compound; case; functional; remark; calculated largest gap near EF [eV]; expt.
chalcopyrite-type silver iron sulfide; neutral S-on-Ag antisite, 40-atom cell; PBE0; doubtful; 1.337; AgFeS2 (I-42d): band gap = 0.88 eV (nanostructure, optical measurements on nanowire ensembles)